Benchmark for Rh3Te2 (Cmcm)

Volume. In the lab it is 17.70 Å³/atom (diffraction). Calculations give 17.83 Å³/atom with r²SCAN+rVV10, 18.09 Å³/atom with vdW-DF3-opt2, 17.62 Å³/atom with PBEsol, 18.03 Å³/atom with r2SCAN, 18.39 Å³/atom with PBE and 18.28 Å³/atom with PET-OMat-S (machine-learned potential).